crystal	symmetry	system	functional	remark	result	measured
KCu2PSe4	I222	-	r²SCAN	-	mean atomic volume 25.5 Å³/atom	-
CoB	Pnma	-	r²SCAN	-	mean atomic volume 7.6 Å³/atom	volume 7.86 Å³/atom (diffraction)
Ca2FeMoO6	Fm-3m	-	PBEsol	-	total magnetic moment per atom 0.40 μB/atom	Ca2FeMoO6 (P21/c): net moment 0.36 μB/atom (give or take 0.1, with Fe on 4% of the Mo sites, at 5 K, by SQUID magnetometry, on a polycrystal)
chalcopyrite zinc silicon arsenide	-	(110)-plane biaxial strain: -2.4%	PBEsol	-	strain energy E_s 12.72 meV atom⁻¹; average of the two in-plane principal stresses (tension taken as positive) -3.934 GPa	-
ScPt2Ga	P4/mmm	-	vdW-DF-cx	-	mean atomic volume 16.2 Å³/atom	-
Pb3HgTe4	P4/mmm	-	HSE06	-	calculated E_g 0.00 eV	-
FeSi-type RuSi	P213	+1.5% biaxial strain in the (111) plane, other dimensions held	PBEsol	-	strain energy E_s 9.613 meV atom⁻¹; average of the two in-plane principal stresses (tension taken as positive) 7.664 GPa	-
KScTe2	P63/mmc	-	PBEsol	-	mean atomic volume 31.4 Å³/atom	-
NiAg2CuIn2	P3m1	-4.5% biaxial strain in (0001), no Poisson relaxation	r²SCAN	-	average nearest-neighbour interatomic distance 2.634 angstrom; minimum first-shell distance around Ag 2.651 angstrom; largest Ag–ligand distance in the first coordination shell 3.206 angstrom	-
Ga2Al4N3P3	P3m1	-	PBEsol	-	bulk modulus B 115 GPa	-
Mn4FeRu3Ni4Ga4	P-43m	-	AM05	doubtful: it includes the strain energy of another functional's geometry	heat of formation -0.19 eV per atom	-
NbMn2Te6	C2/m	+1.6% biaxial strain in the (010) plane	rVV10	-	total magnetic moment per atom 0.47 μB/atom	-